Simulation summary

1. Cu2NiSn (Cmcm), +1% biaxial strain in the (001) plane: DFT (LDA) volume 13 Å³ per atom; vs expt.: unstrained Cu2NiSn (Fm-3m): volume = 13.26 Å³/atom (diffraction)
2. CdZn3S4 (P3m1): PET-OMat-S (machine-learned potential) volume 22 Å³ per atom